| compound | space group | system | functional | result | observed |
|---|---|---|---|---|---|
| monoclinic Ag₆AsPS₈ | No. 6 | in the Ag₆AsPSe₈ lattice | evGW@r²SCAN | calculated smallest valence-to-conduction band gap at the same k-point 1.946 eV | - |
| tetragonal AlAsS₄ | No. 82 | - | HSE06 | calculated smallest valence-to-conduction band gap at the same k-point 3.098 eV; G_VRH 14.35 GPa; E_Hill 35.04 GPa; elastic constant C11 39.43 GPa; elastic constant C12 0.34 GPa; elastic constant C13 20.06 GPa | - |
| triclinic C₂H₈BrNOGe | No. 2 | at p = 4.5 GPa | rev-vdW-DF2 | calculated smallest valence-to-conduction band gap at the same k-point 3.892 eV | - |
| monoclinic MgSnN₂ | No. 8 | - | evGW0@r²SCAN | calculated smallest valence-to-conduction band gap at the same k-point 1.840 eV | MgSnN2 (alloy, Fm-3m): band gap = 2.3 eV |
| tetragonal ordered MgS₀.₈Te₀.₂ | No. 82 | - | DD-RSH-CAM | calculated smallest valence-to-conduction band gap at the same k-point 4.492 eV | - |
| monoclinic YS₂ | No. 12 | in the LuS₂ lattice | revM11 | calculated smallest valence-to-conduction band gap at the same k-point 7.948 eV | - |
| hexagonal Ba₃As₂Sb | No. 189 | biaxial ε_∥ = -1.2%, (101̄0) plane | GW (G0W0 from r²SCAN) | calculated smallest valence-to-conduction band gap at the same k-point 1.330 eV | - |
| CH3SiNO | Pnma | -1% biaxial strain in the (001) plane | HSE06+D3 | calculated smallest valence-to-conduction band gap at the same k-point 7.211 eV; strain energy 0.251 meV atom⁻¹; avg. in-plane stress (+ = tension) -0.117 GPa | - |
| triclinic BaAg₂HfTeS₂Se | No. 1 | - | HSE06 | calculated smallest valence-to-conduction band gap at the same k-point 2.501 eV | - |
| C5H8S3 | C2/c | - | HSE06+D3 | calculated smallest valence-to-conduction band gap at the same k-point 3.392 eV | - |
| orthorhombic C₁₈Br₆ | No. 43 | at p = 1.5 GPa | GW (G0W0 from PBEsol) | calculated smallest valence-to-conduction band gap at the same k-point 2.377 eV | - |
| tetragonal Tl₅AuO₂Se | No. 123 | in the Cs₅AuO₂Se lattice | GW (G0W0 from HSE06) | calculated smallest valence-to-conduction band gap at the same k-point 0.436 eV | - |
| monoclinic In₂Se₃S₂ | No. 8 | - | RS-DDH | calculated smallest valence-to-conduction band gap at the same k-point 2.435 eV | - |
| orthorhombic C₈O₄Te₂ | No. 58 | +3% biaxial strain parallel to (001), zero out-of-plane strain | PBEsol+D3(BJ) | calculated smallest valence-to-conduction band gap at the same k-point 1.092 eV | - |
| orthorhombic Sr₂TaNO₃ | No. 71 | at p = 8 GPa | BEEF-vdW | calculated smallest valence-to-conduction band gap at the same k-point 0.713 eV | - |
| monoclinic C₆H₈N₂O₄ | No. 14 | - | vdW-DF3-opt2 | calculated smallest valence-to-conduction band gap at the same k-point 2.826 eV | - |